Formula  Space group  Method  Result  expt.
CoMn₂Te₄  C2/m  r²SCAN  μ0M 0.64 T; spin polarisation P(EF) 79 %  -
Y2Pd2Ge3  Cmcm  r²SCAN  orbital-resolved DOS at EF for Y 4d (eV⁻¹ per Y atom) 0.59; orbital-resolved DOS at EF for Pd 4d (eV⁻¹ per Pd atom) 0.34; orbital-resolved DOS at EF for Ge 4s (eV⁻¹ per Ge atom) 0.018; orbital-resolved DOS at EF for Ge 4p (eV⁻¹ per Ge atom) 0.33  -
Tl2Cu2HfS4  C2/m  r²SCAN shifted to the HSE06 gap  long-wavelength limit of the optical refractive index n∞ 2.98; high-frequency dielectric constant 8.86; refractive index n (λ = 589 nm) 3.42; optical birefringence (λ → ∞) 0.213; 589 nm birefringence 0.255; photon energy hν at the 1 per micron onset of direct absorption 1.49 eV  -
Ge₆Ir₇La₄  Im3̄m  r²SCAN  ħω_p 2.48 eV; √⟨v_F²⟩ 3.03 ×10⁵ m/s; electrical resistivity times electron MFP 28.2 ×10⁻¹⁶ Ω m²  -
Co₂NbSn₂Ta  Pm  r²SCAN  hole effective mass along the b axis 1.4 m_0; a-axis hole effective mass 1.4 m_0; mh* (⊥ ab plane) 1.4 m_0  -
La₈P₃S₄Se  R3̄m  r²SCAN+rVV10  electric field gradient Vzz at P -0.41 ×10²¹ V/m²; P quadrupolar asymmetry parameter ηQ 0.48; electric field gradient Vzz at Se 1.45 ×10²¹ V/m²; Se quadrupolar asymmetry parameter ηQ 0.00  -
Se₃TeW₂  P6̄m2  r²SCAN+rVV10  shortest W–Se bond length 2.54 Å; shortest W–Te bond length 2.70 Å  -
BaTaO3  Pm-3m  r²SCAN  electric field gradient Vzz at Ba 0.00 ×10²¹ V/m²; electric field gradient Vzz at Ta 0.00 ×10²¹ V/m²; electric field gradient Vzz at O 1.49 ×10²¹ V/m²; O quadrupolar asymmetry parameter ηQ 0.00; O NQCC (absolute value) 0.923 MHz; highest ν_NQR(O) 0.277 MHz  -
Sb3PoBr7  Cm  r²SCAN+rVV10  barycentre of the filled part of the Br 4p band referenced to the valence band edge Ev -2.53 eV  -
Pd₄Sc₂Zn₃  C2/m  r²SCAN  σ_abs/V for a small spherical nanoparticle in water at λ = 400–700 nm 20 μm²/μm³; σ_abs/V for a small spherical nanoparticle in water at λ = 700–1350 nm 4.4 μm²/μm³  -
Au₃Eu  Cmcm  r²SCAN  theoretical Eg (with SOC) 0.00 eV  -
BeCsH₃  C2/m  r²SCAN  hole effective mass along the b axis 1.4 m_0; mh* (22° from c*) 2.1 m_0; hole effective mass along a direction 4° from [101̄] 3.6 m_0  -
Rb2LaPaSe4  P2/m  r²SCAN+rVV10  D(EF) with spin-orbit interaction 0.53 per eV per atom  -
C₁₂H₂₀N₆O₂  P1̄  r²SCAN+rVV10  electric field gradient Vzz at O 12.1 ×10²¹ V/m²; O quadrupolar asymmetry parameter ηQ 0.81; O NQCC (absolute value) 7.49 MHz; highest ν_NQR(O) 2.04 MHz  -
KS₂Y  R3̄m  HSE06  theoretical direct gap Eg^dir 4.06 eV; theoretical Eg (with SOC) 3.24 eV  KS2Y (R-3m): optical gap = 4.01 eV (at room temperature, from photoluminescence excitation spectra, on an Eu-doped single crystal)
Ba8Fe8O21  P1  r²SCAN+U  VB effective density of states at 300 K 3.7e+19 per cm³; E(VB) − E(VB−1) in the spin channel of the valence-band maximum 0.08 eV; energy spacing ΔE between the α- and β-spin valence-band tops 0.16 eV  -
AlAuNi  I4mm  r²SCAN  bare intraband plasma frequency ħω_p 6.84 eV; smallest principal Drude plasma energy ħω_p 6.18 eV; lowest volume plasmon energy Ep 14.40 eV; plasmonic figure of merit −ε′/ε″ at 633 nm 0.80; opaque-surface solar absorptance α_sol 35 %; visible light transmission (VLT) through a 10 nm film 41 %  -
FMn₆O₁₁  C2  r²SCAN+U  Fermi-level density of states 0.11 per eV per atom  -
Au₃Ge₄InLa₂  P4̄m2  r²SCAN  Im ε_inter at ħω = 0.5 eV 73; Im ε_inter at ħω = 0.75 eV 50; Im ε_inter at ħω = 1 eV 35; Im ε_inter at ħω = 1.25 eV 25; Im ε_inter at ħω = 1.5 eV 25; Im ε_inter at ħω = 2 eV 22  -
Bi₂S₆Sr₅Te₂  P3̄m1  r²SCAN+rVV10  bulk modulus B 39.5 GPa  -
Au₆Ca₂La  P6/mmm  r²SCAN  mean Bader charge on calcium atoms 1.48 e; mean Bader charge on lanthanum atoms 1.67 e; mean Bader charge on gold atoms -0.77 e  -
Pt₄Sc₅Zr  P4/mmm  r²SCAN  D(EF) with spin-orbit interaction 0.60 per eV per atom; cohesive energy per atom with spin-orbit coupling (SOC) 5.64 eV per atom  -
CuIrRu  P4/nmm  r²SCAN  optical reflectivity R at 450 nm 73 %; optical reflectivity R at 550 nm 70 %; optical reflectivity R at 633 nm 72 %; optical reflectivity R at 650 nm 72 %  -
AlCu₁₄Zn  Amm2  r²SCAN  dNN(Cu–Cu) 2.52 Å; shortest Cu–Zn bond length 2.53 Å; shortest Cu–Al bond length 2.54 Å  -
AuSi₃SrY  Fmmm  r²SCAN  Re(ε) at 633 nm 10; imaginary part of the dielectric constant at a wavelength of 633 nm 15  -
PtAuSn2  P-3m1  r²SCAN  Sn 5p PDOS per atom integrated over occupied states 2.6; normalized first moment of the occupied Sn 5p projected density of states about EF -3.63 eV  -
MgCoSi2O6  Pbca  r²SCAN+U  avg. Bader vol. (Mg) 4.5 Å³; avg. Bader vol. (Co) 10.1 Å³; avg. Bader vol. (Si) 2.8 Å³; avg. Bader vol. (O) 14.1 Å³  -
C₁₀H₁₂N₂O₂  P2₁  r²SCAN+rVV10  ΔE(VB1–VB2) 0.06 eV  -
Bi₂O₆S  C2/c  r²SCAN  effective electron mass at 3° to the c direction 0.43 m_0; electron m* (∥ b) 0.51 m_0; electron effective mass at 3° from the normal to the bc plane 1.4 m_0  -
Mg3ZnO4  P4/mmm  r²SCAN  first-order pressure coefficient of the electronic gap 32.9 meV/GPa; theoretical V(dE_g/dV) -5.70 eV; theoretical dE_g^dir/d ln V -8.90 eV; bulk modulus B 173 GPa  -
Ba₂CuF₂Te₂  P4̄m2  r²SCAN+rVV10  σ_abs/V for a small spherical nanoparticle in water at λ = 400–700 nm 4.8 μm²/μm³; σ_abs/V for a small spherical nanoparticle in water at λ = 700–1350 nm 5.9 μm²/μm³  -
Bi₂STe₂  P2₁/m  HSE06  theoretical electronic band gap 0.6 eV  Bi2STe2 (R-3m): band gap = 0.22 eV (polycrystal, from the Seebeck coefficient against temperature)